| Compound | Symmetry | Case | Theory | Remark | Result | lab value |
|---|---|---|---|---|---|---|
| CBr3F3Ge | C2/m | at 1 GPa | r2SCAN+rVV10 | - | volume 21.7 A^3/atom | - |
| Ta3Sn | Pm-3n | +3% uniaxial strain along [111] | DFT-r2SCAN | - | volume 18.7 A^3/atom | unstrained Ta3Sn (Pm-3n): volume = 18.36 Å³/atom (diffraction) |
| Ru-Cu-Al compound Ru2CuAl6 | C2/c | -0.5% strain applied along the [010] axis | r2SCAN+D3(BJ) | - | volume 16.2 A^3/atom | - |
| SrAg2SnS3Se | P1 | +1.5% strain applied along the [010] axis | PET-OMat-S (machine-learned potential) | - | volume 25.8 A^3/atom | - |
| barium tetragermanate | P321 | (11-20) biaxial strain, ε = -1.6% | DFT-PBEsol | doubtful: the cell isn't fully relaxed | minimum optical phonon frequency ω_min at the Γ point (imaginary modes negative) 49.27 1/cm; one-third of the trace of the high-frequency dielectric tensor 3.551; long-wavelength index of refraction (isotropic average) 1.884 | unstrained BaGe4O9 (P321): refractive index = 1.797 (at 589 nm, in the basal plane, polarizing microscope) |
| Ru7Co | Fm-3m | - | SevenNet-l3i5 (machine-learned potential) | - | formation energy per atom 0.13 eV atom⁻¹ | - |
| calcium stannate | P4/mbm | - | DFT-PBEsol | - | harmonic average of the effective mass of holes over crystal directions 0.984 mₑ; median optical transition energy 8.001 eV | - |
| CoCuInSb | P2/m | +1.6% uniaxial strain along [010] | PBEsol+DMFT | - | max. long-lived d moment (PM state) 0.244 Bohr magnetons; largest instantaneous d-shell magnetic moment 1.419 Bohr magnetons; quasiparticle mass enhancement 1.337 | - |
| mercurous iodide | P63mc | pressure: 0.5 GPa | DFT (LDA) | - | volume 31.9 A^3/atom | HgI (I4/mmm) at ambient pressure: volume = 34.92 Å³/atom (150 K, diffraction) |
| Hf3TiO8 | Pm-3m | - | DFT (LDA) | - | formation energy per atom -3.81 eV atom⁻¹ | - |
| MoSiC2 | P-4m2 | at 5 GPa | AM05 | - | volume 11.3 A^3/atom | - |
| magnesium bismuth nitride (Mg4Bi2N) | I4/mmm | - | DFT-HSE06 | - | formation energy per atom -0.44 eV atom⁻¹ | - |